## cesium hafnium fluoride Cs2HfF6 (P-3m1)
revPBE0+SOC results
V/N: 22 Å³ per atom
observed: volume 19.65 Å³/atom (diffraction)

## Sr2Mn2OSe2F2 (I4/mmm)
SevenNet-l3i5 (machine-learned potential) results
V/N: 19 Å³ per atom

## intermetallic HfPt2Ni (I4/mmm)
hybrid DFT (HSE06) results
theoretical band gap: 0.0 eV

## 1T-NbSe2 (P-3m1)
GFN1-xTB (tight binding) results
electronic DOS in a window of about ±0.2 eV centered on the Fermi energy: 1.211 states/eV per atom
mean Fermi velocity ⟨vF⟩: 2.050 10⁵ m/s

## CdAl4Sb4S (R3m)
PET-OMat-S (machine-learned potential) results
lowest optical-branch frequency at the BZ center (negative for an imaginary mode): 33.16 1/cm

## CsLuSeTe (R3m)
MS-B86bl results
hole effective mass (harmonic mean over directions): 0.381 mₑ

## In2SeS (Cm)
r2SCAN+D3(BJ) results
a-axis lattice constant: 11.61 angstrom
b-axis lattice constant: 4.024 angstrom
D_calc: 5.567 g/cm3
mean nearest-neighbor separation: 2.591 angstrom
conventional unit-cell parameter β: 110.4 deg
minimum first-shell coordination distance d_min of Se: 2.666 angstrom

## delafossite AgAlO2 (R-3m), under biaxial strain of +0.8% in the (0001) plane
hybrid DFT (HSE06) results
theoretical lowest direct bandgap: 4.210 eV